ordered Hf₀.₅Zr₀.₅O₂ (#115) by GW (G₀W₀@PBE) -> calculated minimum direct band gap 6.019 eV
SnGe3Si2N8 (Pm), +6.75% shear strain between [001] and [010] by SevenNet-0 (machine-learned potential) -> elastic strain energy 10.53 meV per atom, shear component of the stress tensor 3.926 GPa
ordered Ba₀.₅Sr₀.₅RuO₃ (#38) by PBE -> electronic density of states near the Fermi level (within about 0.2 eV) 0.616 states/eV per atom, DOS spin polarization near EF -8.83 %, largest local magnetic moment (spin contribution) 0.300 μB
CNNb₂ (#123) by PET-OMat-S (machine-learned potential) -> enthalpy of formation -0.7 eV atom⁻¹
BiGaO3 (R3c), -2.25% biaxial strain in the (0001) plane by GLLB-SC -> calculated minimum direct band gap 5.413 eV
AsNb₃P₂ (#8), 42% unlike-species pairs, Cm ordering by PBE -> electronic density of states near the Fermi level (within about 0.4 eV) 0.280 states/eV per atom
10H-ZnS (P63mc), +1.5% biaxial strain in the (0001) plane by Stillinger-Weber (force field) -> mean atomic volume 20 Å³ per atom [experiment: unstrained ZnS (10-layer polytype, P63mc): volume 19.76 Å³/atom (diffraction)]
BF₂NaO₃Zn₂ (#155), P = 5 GPa by HSE06@PBE -> calculated minimum direct band gap 5.560 eV
Au2Ga2SSe3 (P3m1) by rev-vdW-DF2 -> calculated electronic band gap 0.0 eV
CrMoN (#129) by MACE-MPA-0 (machine-learned potential) -> mean atomic volume 11 Å³ per atom
RhAl2 (P4/mmm) by PBEsol -> mean atomic volume 17 Å³ per atom
CuAu-ordered Ga₀.₅Al₀.₅As (#115), (001)-plane biaxial strain: -1% by PBEsol -> mean atomic volume 23 Å³ per atom
GeSi₅ (#119), (001) in-plane biaxial strain of -2.25%, no out-of-plane cell relaxation by HSE06@PBE -> calculated minimum direct band gap 1.225 eV
MgZnO2 (R-3m), +1% biaxial strain in the (0001) plane by PBEsol -> elastic strain energy 1.968 meV per atom, mean in-plane stress (negative in compression) 3.473 GPa
ordered Ge₀.₅Si₀.₅O₂ (#9), (001)-plane biaxial strain: +1.6% by PBE -> cell parameter a 5.200 Å, unit cell dimension b 9.022 Å, c-axis lattice parameter 8.470 Å, density 2.754 g/cm^3, εzz (z normal to the (001) plane) -0.446 %
Pb3ZrTi2O9 (Cmm2) by r2SCAN+rVV10 (remark: doubtful: it relaxed to a cell whose proportions differ from the given one's by over 8%) -> mean atomic volume 13 Å³ per atom
Mg3SSe2 (P3m1) by SevenNet-0 (machine-learned potential) -> GH 17.30 GPa, VRH-averaged elastic modulus E 46.33 GPa, elastic constant C11 75.41 GPa, elastic constant C12 35.84 GPa, elastic constant C13 30.41 GPa, elastic constant C33 88.73 GPa
Ge₆NbSi₄Sn (#21) by SevenNet-l3i5 (machine-learned potential) -> GH 19.59 GPa, VRH-averaged elastic modulus E 53.50 GPa
In4Se3S (P3m1) by optB88-vdW -> enthalpy of formation -0.6 eV atom⁻¹
tantalum pentafluoride (TaF₅) (#87) by LDA -> calculated electronic band gap 5.0 eV
orthorhombic germanium monosulfide, (100)-plane biaxial strain: -1% by rev-vdW-DF2 -> cell parameter a 10.60 Å, unit cell dimension b 3.648 Å, c-axis lattice parameter 4.234 Å, density 4.246 g/cm^3, ⟨dNN⟩ 2.457 Å, shortest S nearest-neighbour distance 2.457 Å [experiment: GeS (Pnma): a = 10.481, b = 3.646, c = 4.299 Å (diffraction, on the paper's own axes); unstrained GeS (Pnma): density 4.24 g/cm³ (single crystal, 298 K)]
ordered Ti₀.₂₅Zr₀.₇₅O₂ (#25) by LDA -> calculated minimum direct band gap 2.816 eV
ordered Ga₂.₅Al₀.₅N₂P (#8), (001)-plane biaxial strain: -1% by MS2 (remark: doubtful: so small a gap may close between the k-points) -> calculated electronic band gap 0.1 eV
Si2CGe (P-4m2), +2% uniaxial strain along [110] by GFN1-xTB (tight binding) -> elastic strain energy 2.622 meV per atom, longitudinal stress in uniaxial tension (+) or compression (−) 2.691 GPa
CoIn₂ (#139) by SevenNet-0 (machine-learned potential) -> minimum optical phonon frequency ω_min at the Γ point (imaginary modes negative) 54.66 cm⁻¹
AlO₆Y₃ (#146) by MACE-MPA-0 (machine-learned potential) -> elastic constant C44 71.06 GPa, Poisson's ratio (Voigt–Reuss–Hill average) 0.303, longitudinal sound speed in the polycrystalline material 6.970 km/s, speed of sound (shear waves, polycrystal) 3.706 km/s, Debye characteristic temperature from elastic data 524.1 K
ordered MnZr₀.₅Ti₀.₅O₃ (#146), (0001)-plane biaxial strain: +1.5% by LDA -> εzz (z normal to the (0001) plane) -1.552 %
ZnPbO2 (P4mm), -2% uniaxial strain along [100] by LDA -> electron band mass 0.56 m_0
MnFe2Co (C2/m), -3.6% uniaxial strain along [100] by SevenNet-0 (machine-learned potential) (remark: doubtful: it relaxed to a cell whose proportions differ from the given one's by over 8%) -> elastic strain energy 11.95 meV per atom, longitudinal stress in uniaxial tension (+) or compression (−) -9.509 GPa
Al₂Bi₂O₉V₂ (#55) by PBE+U -> enthalpy of formation -2.6 eV atom⁻¹
SeSnTi (#156), lattice fixed to that of TiSnS by r2SCAN -> electronic density of states near the Fermi level (within about 0.2 eV) 0.477 states/eV per atom, mean Fermi speed 4.725 10⁵ m/s
HfSeTe (#156) by LDA -> bulk elastic modulus 39 GPa